An atomically thin sheet of ZrSnS4 was studied in HSE06@PBE, where its computed smallest direct gap equals 1.775 eV.
Within r²SCAN+rVV10, an atomically thin sheet of GaTe is found to have a computed smallest direct gap of 2.448 eV.
orthorhombic ZrTiO4 (Pmn21) (strained +6.75% in shear between [100] and [010]) was studied in HSE06+D3(BJ), where its computed smallest direct gap equals 5.031 eV. When unstrained ZrTiO4 (alloy, Pbcn) is measured, the band gap is 3.65 eV (diffuse reflectance at room temperature).
Within AM05, orthorhombic SnSiO4 (Cmmm) is found to have a computed smallest direct gap of 1.727 eV.
Within DFT-PBEsol, trigonal CdZn3S4 (P3m1) is found to have a computed smallest direct gap of 1.512 eV. Experiment gives Cd0.25Zn0.75S (alloy, P63mc) a band gap of 3.2 eV (film, optical absorption).
Within PW91, TiGe2O6 (C222) is found to have a computed smallest direct gap of 3.675 eV.
monoclinic Sn3Pb3SeS2Te3 (Cm) was studied in GLLB-SC, where its computed smallest direct gap equals 0.806 eV.
Bi3AsO7 (P-1) was studied in DFT-PBE, where its computed smallest direct gap equals 2.182 eV.
Within WC, tetragonal SnSi9 (I-4m2) is found to have a computed smallest direct gap of 0.173 eV.
Within hybrid DFT (HSE06), rock-salt ScN (Fm-3m) is found to have a computed smallest direct gap of 1.986 eV. When it is measured, the smallest direct gap is 2.1 eV (rock-salt).
Zn4S3Se (Pm) was studied in HSE06@PBE, where its computed smallest direct gap equals 2.984 eV.
trigonal Cd2SSe (P3m1) was studied in PBEsol0, where its computed smallest direct gap equals 2.099 eV.
Within hybrid DFT (HSE06), ZrPtSi (F-43m) (on the lattice of TiPtSi) is found to have a computed smallest direct gap of 2.605 eV.
orthorhombic PbO (Pmn21) was studied in DFT-PBEsol, where its computed smallest direct gap equals 1.724 eV. Measurements on PbO (P4/nmm) find a smallest direct gap of 2.84 eV (300 K, optical absorption).
Within HSEsol, an atomically thin sheet of TiSnS4 (strained +2.4% along both in-plane axes) is found to have a computed smallest direct gap of 1.475 eV.
wurtzite GaP (P63mc) was studied in GW (G₀W₀@PBE), where its computed smallest direct gap equals 2.136 eV. As measured, GaP (P63mc) has a band gap of 2.19 eV (nanostructure, film, 10 K, photoluminescence excitation).
tetragonal Sr3HfTi2O9 (P4/mmm) ((001) plane strained biaxially by +2%) was studied in HSEsol, where its computed smallest direct gap equals 3.455 eV.
monoclinic Zr2GeSiO8 (Pm) was studied in SCAN, where its computed smallest direct gap equals 2.893 eV.
orthorhombic HfSn3O8 (Cmmm) (at 3 gigapascals) was studied in DFT-PBEsol, where its computed smallest direct gap equals 1.128 eV.
monoclinic K2WO4 (C2/m) (under biaxial strain of +1.6% in the (001) plane, other dimensions fixed) was studied in DFT-PBE, where its computed smallest direct gap equals 4.802 eV.
Within PBE+D3(BJ), orthorhombic MgSnO2 (Pmm2) is found to have a computed smallest direct gap of 1.479 eV.
MgHgS2 (R3m) (-3.6% biaxial strain in the (0001) plane) was studied in HSE06@PBE, where its computed smallest direct gap equals 1.753 eV.
orthorhombic Ba5P4 (Pnma) (uniaxial ε_[001] = +1.6%, ε_⊥ = 0) was studied in B3LYP, where its computed smallest direct gap equals 2.372 eV.
monoclinic MgZnO2 (Cm) (uniaxial strain ε = -1.5% along [100]) was studied in DFT (LDA), where its computed smallest direct gap equals 1.818 eV. Measurements on MgZnO2 (alloy, P63mc) find a band gap of 4.5 eV (film).